stishovite (SiO2) [P42/mnm], (001) surface, 8.1 Å film by HSE06@PBE -> calculated energy gap 4.40 eV; vs observed: bulk SiO2 (P42/mnm): optical gap 8.75 eV (single crystal, 290 K, optical absorption threshold)
orthorhombic Mo2C (010), 9.0 Å film by MACE-MPA-0 (machine-learned potential) -> surface energy per unit area 2.95 J/m^2
tetragonal Al2AsN [P4/mmm, #123] by vdW-DF-cx -> calculated energy gap 0.00 eV
t-Te (10-11), 14.8 Å film by PET-OMat-S (machine-learned potential) -> surface energy per unit area 0.25 J/m^2